Simulation summary

When MnIn24Si23O72 (P312) is calculated with r²SCAN, the density is 4.76 g/cm³, the energy above competing phases is 80 meV/atom and the cohesive energy is 5.45 eV/atom.

In the lab, Ga2S3 (Cc) shows a volume of 21.34 Å³/atom (294 K, diffraction). We ran HSE06+D3 on Ga2S3 (R-3m) and found that its volume is 18.1 Å³/atom.

In the lab, MnF3 (C2/c) shows a density of 3.701 g/cm³ (monoclinic, VF3 type, powder, 291 K, X-ray diffraction) and a cohesive energy of 4.12 eV per atom (heats of formation). When manganic fluoride (C2/c) is calculated with r2SCAN+rVV10, the density is 3.84 g/cm³ and the cohesive energy is 4.40 eV/atom.

When the SrPd5 (10-10) surface (P6/mmm) is calculated with r²SCAN, the surface energy is 1.36 J/m2.

When HfNb6Mo2 (C2/m) is calculated with r²SCAN, the energy of formation is -0.05 eV/atom.

When the antimony(III) azide (011) surface (P-1) is calculated with r2SCAN+rVV10, the surface energy is 0.27 J/m2.

When interstitial Al in Hf2B3 (Cmcm) is calculated with r²SCAN, the change of the cell's net moment with one Al atom added is 0.00 μB.

Experiment gives CdCr2Se4 (Fd-3m) an optical gap of 1.32 eV (spinel, 298 K, optical absorption edge). We ran r2SCAN+U on spinel cadmium selenochromite and found that its theoretical least direct gap is 1.16 eV.

In the lab, MgSe (zincblende, F-43m) shows a band gap of 4.0 eV. When wurtzite magnesium selenide is calculated with HSE, the theoretical band gap is 3.60 eV.

When Sr-åkermanite (distrontium magnesium disilicate) (P-42_1m) is calculated with r2SCAN+rVV10, the net moment is 0.00 μB/atom.

We ran r2SCAN+rVV10 on potassium tetraiodoaurate(III) (P2_1/c) and found that its net moment is 0.00 μB/atom.

We ran r²SCAN on an interstitial H atom (H_i) in Pt7Ag3 (Amm2) and found that its binding energy of one added H atom is -0.16 eV, its volume that one added H atom takes up is 4.8 Å³ and its change of the cell's net moment with one H atom added is 0.00 μB.